First-principles data

| formula | symmetry | case | method | remark | volume per atom [Å3/atom] | measured |
|---|---|---|---|---|---|---|
| monoclinic GeSi7 | C2/m | +0.75% biaxial strain in the (010) plane | MACE-MPA-0 (machine-learned potential) | - | 21.0 | - |
| orthorhombic ZrVSiGe | Pmm2 | -2.4% biaxial strain in the (001) plane | DFT (PBE) | - | 16.4 | - |
| rhombohedral In4Ga3PAs6 | R3m | -0.5% uniaxial strain along [0001] | DFT (PBE) | - | 26.6 | - |
| rhombohedral HfCoGe2Si2 | R3m | -1% biaxial strain in the (11-20) plane | AM05 | - | 15.7 | - |
| monoclinic MnCoNi6 | C2/m | - | DFT (PBE) | - | 11.2 | - |
| SiC | Pmm2 | - | GFN1-xTB (tight binding) | - | 11.6 | SiC (24-layer polytype, R3m): volume 10.37 Å³/atom (diffraction) |
| monoclinic Li2IrO3 (lithium iridate) | C2/m | +2% uniaxial strain along [001] | DFT (PBEsol) | - | 12.8 | - |
| Ga3AlO6 | Cm | +2% uniaxial strain along [010] | DFT (PBEsol) | - | 10.4 | - |
| hexagonal PtAg | P63/mmc | - | DFT-LDA | - | 15.3 | - |
| GaAl3As4 | Cc | - | GFN1-xTB (tight binding) | - | 22.2 | - |
| orthorhombic MnCoNi2 | Pmmm | -2.4% biaxial strain in the (001) plane | DFT (PBE) | not the ground state | 11.1 | - |
| Ge2SSe | P1 | - | rVV10 | - | 23.7 | - |
| hexagonal KBa2PCl2 | P-6m2 | - | DFT (PBE) | - | 35.3 | - |
| tetragonal NaBi2NbO6 | P4mm | - | DFT-LDA | - | 14.4 | - |
| tetragonal RuNiAl3 | I4mm | at 5 GPa | PET-OMat-S (machine-learned potential) | - | 12.9 | - |
| Ru3Pd2Ge2Si3 | Cmmm | at 4.5 GPa | MACE-MPA-0 (machine-learned potential) | - | 13.4 | - |
| orthorhombic MgZr2O5 | Cmcm | - | DFT (PBE) | - | 13.7 | - |
| rhombohedral BeZnSeTe | R3m | - | DFT (PBE) | - | 23.2 | - |
| trigonal Hf2NbN3 | P-3m1 | - | AM05 | - | 11.1 | - |
| tetragonal Sr2HfTiO6 | P4/mmm | +1.5% uniaxial strain along [110] | PET-MAD-S 1.6 (machine-learned potential) | - | 13.0 | - |
| rhombohedral KLiNb2O6 | R32 | at 3 GPa | DFT (PBE) | - | 12.0 | - |
| CsCl-type IrGa | Pm-3m | - | DFT-LDA | - | 13.5 | volume 13.55 Å³/atom (diffraction) |
| tetragonal Y3Si6N11 | P4bm | - | GFN1-xTB (tight binding) | - | 12.9 | - |
| Ba2YCu5S6 | C2/m | -0.75% biaxial strain in the (100) plane | DFT (PBE) | - | 20.4 | - |
| orthorhombic TlCu2TaS4 | Ama2 | +2.4% biaxial strain in the (001) plane | DFT (PBEsol) | - | 23.5 | unstrained TlCu2TaS4 (Ama2): volume 23.07 Å³/atom (diffraction) |
| trigonal HgZnS2 | P3m1 | - | DFT (PBE) | - | 23.5 | - |
| 4H-SrMnO3 | P63/mmc | +2.4% uniaxial strain along [1-100] | CHGNet 0.3.0 (machine-learned potential) | not the ground state | 12.4 | unstrained SrMnO3 (P63/mmc): volume 11.64 Å³/atom (diffraction) |
| triclinic MgLa2CrO6 | P-1 | - | PBE+U | - | 12.1 | - |
| cubic strontium titanium trioxide | - | +2% biaxial strain in the (111) plane | DFT (PBE) | - | 12.6 | unstrained SrTiO3 (Pm-3m): volume 11.91 Å³/atom (diffraction) |
| hexagonal TaN (tantalum(III) nitride) | P63mc | - | MACE-MPA-0 (machine-learned potential) | doubtful: it relaxed to a cell whose proportions differ from the given one's by over 8% | 12.7 | TaN (P6/mmm): volume 11.28 Å³/atom (diffraction) |
| ZrOTe | F-43m | - | SCAN | - | 21.3 | - |
| rhombohedral Sc3InN4 | R-3m | -3% uniaxial strain along [0001] | DFT (PBEsol) | - | 11.3 | - |